CdI$_2$Cl [C2]
functional: DFT (LDA)
K$_0$: 12 GPa

ZnAs [Pbca], -2.4% uniaxial strain parallel to [010]
functional: DFT-HSE06
calculated band-gap energy: 0.94 eV
expt.: unstrained ZnAs (Pbca): band gap 0.9 eV (diffuse reflectance)